| Crystal | Symmetry | Case | Theory | Remark | Result | lab value |
|---|---|---|---|---|---|---|
| NiMgO3 | R-3, #148 | - | HSE06 | - | calculated maximum bandgap in the neighbourhood of the Fermi energy 3.007 eV; calculated HOMO-LUMO gap 3.007 eV | - |
| TiBaP2S8 | P-3, #147 | - | r2SCAN+SOC | doubtful: the k-points may have missed a band edge, or a crossing of bands | calculated maximum bandgap in the neighbourhood of the Fermi energy 0.980 eV; calculated HOMO-LUMO gap 0.980 eV | - |
| ilmenite-type MgGeO3 | R-3 | Se substituting for Ge, 1 in 8 | HLE17 | - | calculated maximum bandgap in the neighbourhood of the Fermi energy 3.356 eV; calculated HOMO-LUMO gap 3.356 eV | undoped MgGeO3 (Pbca): optical gap 5.68 eV (polycrystal, 295 K, diffuse reflectance) |
| gamma-indium monoselenide | R3m, #160 | Fe replacing Se (Fe_Se) (site 1 of 2), substituted fraction x = 1/14 | HSE06 | - | calculated maximum bandgap in the neighbourhood of the Fermi energy 0.797 eV; calculated HOMO-LUMO gap 0.000 eV; total spin magnetic moment of the cell 4 μ_B; maximum local spin moment 3.333 μ_B | undoped InSe (γ, R3m): band gap 1.29 eV |
| Pt4Zr2HfSb4 | Fmm2, #42 | Co replacing Pt (Co_Pt), substituted fraction x = 1/12 | HSE06 | doubtful: a missing or small moment may come from starting with too little spin, or none | calculated maximum bandgap in the neighbourhood of the Fermi energy 1.217 eV; calculated HOMO-LUMO gap 0.000 eV; total spin magnetic moment of the cell 0.000 μ_B; maximum local spin moment 0.000 μ_B | - |
| Sc3In3Ga2N8 | P2/m | Sn substituting for Ga (site 2 of 2), 1 in 4 | HSE06 | doubtful: the cell isn't fully relaxed | calculated maximum bandgap in the neighbourhood of the Fermi energy 1.723 eV; calculated HOMO-LUMO gap 0.000 eV | - |
| chalcopyrite magnesium germanium arsenide | - | - | revPBE0 | - | calculated maximum bandgap in the neighbourhood of the Fermi energy 2.145 eV; calculated HOMO-LUMO gap 2.145 eV | - |
| CsO3Br | R3m, #160 | - | DD-r2SCANH | - | calculated maximum bandgap in the neighbourhood of the Fermi energy 8.196 eV; calculated HOMO-LUMO gap 8.196 eV | - |
| Ge2SSe | - | neutral Se-site vacancy (V_Se) in a sheet, 32-atom supercell | HSE12s | - | calculated maximum bandgap in the neighbourhood of the Fermi energy 1.114 eV; calculated HOMO-LUMO gap 1.114 eV | - |
| Cd5HgS2Se4 | P3 | Au substituting for Cd (next to 1 S and 3 Se), 1 in 15 | HSE06 | - | calculated maximum bandgap in the neighbourhood of the Fermi energy 0.741 eV; calculated HOMO-LUMO gap 0.000 eV; total spin magnetic moment of the cell 1 μ_B; maximum local spin moment 0.192 μ_B | - |
| SiO2 | P212121 | Pt substituting for Si (site 1 of 2), 12.5% Pt | r2SCAN | - | calculated maximum bandgap in the neighbourhood of the Fermi energy 3.197 eV; calculated HOMO-LUMO gap 0.742 eV | undoped SiO2 (phase not stated): band gap 9.0 eV (300 K) |
| tilasite (MgCaAsO4F) | - | - | HSE03 | - | calculated maximum bandgap in the neighbourhood of the Fermi energy 6.047 eV; calculated HOMO-LUMO gap 6.047 eV | - |
| RuScSr2O6 | R-3, #148 | N replacing O (N_O), substituted fraction x = 1/18 | HISS | not the ground state; doubtful: the cell isn't fully relaxed | calculated maximum bandgap in the neighbourhood of the Fermi energy 2.451 eV; calculated HOMO-LUMO gap 2.451 eV; total spin magnetic moment of the cell 6 μ_B; maximum local spin moment 1.926 μ_B | - |
| Ca3Co2O6 | R-3c | - | r2SCAN | - | calculated maximum bandgap in the neighbourhood of the Fermi energy 1.567 eV; calculated HOMO-LUMO gap 0.174 eV | Ca3Co2O6 (R-3c): band gap 1.55 eV (film, 100 nm, optical absorption) |
| Sr4Te3 | R-3m, #166 | - | LDA | - | calculated maximum bandgap in the neighbourhood of the Fermi energy 0.526 eV; calculated HOMO-LUMO gap 0.000 eV | - |
| Zr3Ba2O8 | C2/m, #12 | Ta replacing Zr (Ta_Zr) (site 1 of 2), substituted fraction x = 1/6 | HSE06 | - | calculated maximum bandgap in the neighbourhood of the Fermi energy 5.082 eV; calculated HOMO-LUMO gap 0.000 eV | - |
| LiNaTe | Pnma, #62 | - | r2SCANh | - | calculated maximum bandgap in the neighbourhood of the Fermi energy 3.658 eV; calculated HOMO-LUMO gap 3.658 eV | - |
| In5TlS6 | P2_1/m, #11 | Cd replacing In (Cd_In) (site 4 of 5), substituted fraction x = 1/20 | r2SCAN | - | calculated maximum bandgap in the neighbourhood of the Fermi energy 0.972 eV; calculated HOMO-LUMO gap 0.178 eV | - |
| Hf5S8Se2 | P3m1, #156 | Cl replacing Se (Cl_Se) (site 1 of 2), substituted fraction x = 1/6 | M08-HX | doubtful | calculated maximum bandgap in the neighbourhood of the Fermi energy 1.661 eV; total spin magnetic moment of the cell 0.500 μ_B; maximum local spin moment 0.099 μ_B | undoped HfS1.6Se0.4 (alloy, P-3m1): band gap 1.73 eV (300 K, optical absorption edge) |
| ZrSiO4 | I41/amd | - | HSE06 | - | calculated maximum bandgap in the neighbourhood of the Fermi energy 6.467 eV; calculated HOMO-LUMO gap 6.467 eV | band gap 6.5 eV (body-centred tetragonal, approximate) |
| cesium hexachloroplumbate(IV) | P-3, #147 | neutral Cs-site vacancy (V_Cs), 27-atom supercell | HSE06 | - | calculated maximum bandgap in the neighbourhood of the Fermi energy 4.083 eV; total spin magnetic moment of the cell 1 μ_B; maximum local spin moment 0.057 μ_B | - |
| GaIn3Se2S2 | Cm, #8 | neutral In-site vacancy (V_In) (next to 1 Ga, 1 S and 2 Se), 24-atom supercell | HISS | - | calculated maximum bandgap in the neighbourhood of the Fermi energy 1.599 eV; calculated HOMO-LUMO gap 0.310 eV; total spin magnetic moment of the cell 1 μ_B; maximum local spin moment 0.447 μ_B | - |
| Cu2Y2O5 | Pnma, #62 | Au replacing Cu (Au_Cu) (4-fold site), substituted fraction x = 1/8 | PBEsol | - | calculated maximum bandgap in the neighbourhood of the Fermi energy 1.942 eV; calculated HOMO-LUMO gap 0.070 eV | - |
| Zn2CdMgO4 | P-42m, #111 | - | HSE06 | - | calculated maximum bandgap in the neighbourhood of the Fermi energy 2.420 eV; calculated HOMO-LUMO gap 2.420 eV | - |